Calculated properties

At the HSE06 level, the calcium mercury iodide CaHg$_2$I$_2$ [P$\bar{3}$m1] shows a computed least direct gap of 3.03 eV. At the HSE06 level, the rubidium gold bromide Rb$_2$AuBr [P4/mmm] shows a computed least direct gap of 2.98 eV. According to HSE06, layered Li$_2$MnO$_3$ has a computed least direct gap of 4.17 eV. In the lab, it shows an optical gap of 2.03 eV (roughly, at an unstated temperature, from the optical absorption edge). At the HSEsol level, the cesium magnesium platinum selenide Cs$_2$MgPt$_2$Se$_4$ [Fmmm] shows a computed least direct gap of 2.09 eV and a density of 6.14 g/cm³. At the HSE06 level, hexagonal Bi$_2$Ge$_2$Te$_5$ [P$\bar{3}$m1] shows a computed least direct gap of 1.10 eV. According to PBE, TlAlF4 [I4/mcm] has a computed least direct gap of 4.25 eV. According to HSE06, the cesium silver antimonide CsAg$_2$Sb [I4$_1$/amd] has a computed least direct gap of 1.39 eV. According to HSE06, the cesium rubidium gold arsenide CsRb$_2$Au$_3$As$_2$ [R$\bar{3}$m] has a computed least direct gap of 1.83 eV. At the HSE06 level, intermetallic Ba$_3$LaBi$_3$ [R3c] shows a computed least direct gap of 1.02 eV. At the r2SCAN level, Ba$_5$SrSi$_2$O$_{10}$ [Fmm2] shows a computed least direct gap of 4.07 eV. At the HSE06 level, the potassium platinum bromide K$_2$PtBr$_4$ [P4/mmm] shows a computed least direct gap of 2.85 eV. At the HSE06 level, Li$_5$BO$_4$ [Pmmn] shows a computed least direct gap of 7.31 eV. According to HSE06, YHBr$_2$ [P6$_3$/mmc] has a computed least direct gap of 4.66 eV. At the r2SCAN+U level, Cs$_3$NiO$_2$(O$_2$) [P$\bar{1}$] shows a computed least direct gap of 0.10 eV. At the HSE06 level, the lithium yttrium bromide Li$_3$YBr$_6$ [C2/m] shows a computed least direct gap of 5.29 eV. At the HSE06 level, the cesium gold oxide CsAuO$_2$ [Cmcm] shows a computed least direct gap of 3.75 eV, a density of 6.03 g/cm³ and an energy above competing phases of -105 meV/atom.